DFT results

* bismuth(III) telluride (Bi₂Te₃) in R-3m: LDA GH 25.93 GPa, VRH-averaged elastic modulus E 65.15 GPa, elastic constant C11 85.49 GPa, elastic constant C12 22.30 GPa, elastic constant C13 33.15 GPa, elastic constant C33 56.52 GPa [expt.: shear modulus = 18 GPa (polycrystal, 300 K, resonant ultrasound), Young's modulus = 32 GPa, C11 = 68.5 GPa (280 K, ultrasound), C12 = 21.8 GPa (280 K, ultrasound), C13 = 27 GPa (280 K, ultrasound), C33 = 47.68 GPa (single crystal, 300 K, sound velocity)]
* Mg₅In(10-10) slab in P-62m, 9.6 Å film: GGA-PBE average nearest-neighbor distance 3.121 Å, vertical distance between the film's topmost and bottommost nuclei 7.918 Å, shortest nearest-neighbor distance 3.100 Å
* germania (GeO₂), (001)-oriented film, about 9 Å thick, with Se for the outermost O: HSE06 ionisation energy 7.1 eV
* ferroelectric sodium nitrite: GGA-PBEsol one-third of the trace of the high-frequency dielectric tensor 2.281, directionally averaged long-wavelength refractive index 1.510 [expt.: refractive index = 1.405 (single crystal, at 1014 nm, middle principal value)]
* alpha-quartz silicon dioxide(0001) slab, 9.2 Å film: LAK electron affinity 4.6 eV [expt.: SiO2 (phase not stated): electron affinity = 0.9 eV]
* GaNbS₂Se₂ in Pm, ultrathin sheet, 2 layers: r²SCAN+D3(BJ) energy of cleavage 0.4 J m-2
* beta-Sn3N4 in P63/m, (0001) surface, 8.6 Å film: PBEsol+D3(BJ) (remark: doubtful: the cell's symmetry or starting geometry may have kept it from a lower structure) electron affinity 5.7 eV
* TaWN₂ in Imm2: GGA-PBE V/N 11 Å^3/atom
* ε-iron monosilicide(001) slab in P2₁3, 8.9 Å film: rev-vdW-DF2 (remark: doubtful: the average over energy may be far from the value at the Fermi level itself, and can even change the other way) electronic density of states near the Fermi level (within about 0.2 eV) 1.286 states/eV per atom
* Sn₂SSe, ultrathin sheet: HSE06 (remark: doubtful) electron affinity 3.2 eV
* Ge₂SSe, neutral selenium on the germanium site (next to 2 S and 1 Se) in a sheet, 32-atom cell: GGA-PBEsol (remark: doubtful) ionisation energy 4.3 eV
* SiTe2, sheet: GGA-PBE electronic density of states near the Fermi level (within about 0.4 eV) 0.456 states/eV per atom
* ZrO2 in P42/nmc, (100) surface, 9.0 Å film: LDA (remark: doubtful: it includes the strain energy of another functional's geometry) γ_surf 1.7 J m-2 [expt.: ZrO2 (tetragonal, P42/nmc): mean surface energy = 0.9 J/m² (powder, nanostructure, surface enthalpy, nanocrystalline, area from XRD crystallite size, oxide melt solution calorimetry)]
* Hf₃TiSe₈, ultrathin sheet: GGA-PBEsol electron affinity 5.3 eV
* Sc₃AlN₄(100) slab in I4/mmm, 6.6 Å film: GGA-PBEsol γ_surf 1.3 J m-2
* CoPtSi₂(010) slab in Pmc2₁, 17.7 Å film: GGA-PBE (remark: doubtful: it includes the strain energy of another functional's geometry) γ_surf 2.1 J m-2
* TiVO₄ in I-4m2: r²SCAN magnetic moment per atom 0.2 μ_B/atom
* 4H-zinc sulphide(10-10) slab in P6₃mc, 16.7 Å film: PBEsol+U (remark: doubtful: it includes the strain energy of another functional's geometry) γ_surf 0.6 J m-2
* SbGaSe₂Te in Pm: MACE-MPA-0 (machine-learned potential) (remark: doubtful: it includes the strain energy of another functional's geometry) enthalpy of formation -0.2 eV atom⁻¹
* TaNb₃N₄ in P-6m2, hafnium at the niobium position (site 2 of 2), 1 in 12: GGA-PBE unit cell dimension a 2.965 Å, c-axis lattice parameter 11.55 Å, average of the 6 shortest interatomic distances from the doping site 2.262 Å, lattice volume change on a per-atom basis 0.510 %
* trigonal Te in P3221, (0001) surface, 4.0 Å film: HSE06 theoretical electronic band gap 0.0 eV [expt.: Te (P3121): band gap = 0.34 eV (at 10 K, by optical absorption, on a single crystal)]
* GeSb₂S₄ in R3m: rev-vdW-DF2 unit cell dimension a 3.865 Å, c-axis lattice parameter 37.64 Å
* copper aluminum telluride (CuAlTe₂) in I-42d, (110) facet, 8.5 Å film: WC electron affinity 3.9 eV
* InGaAlAs₃(010) slab in Imm2, 4.2 Å film: r²SCAN+D3(BJ) ionisation energy 5.4 eV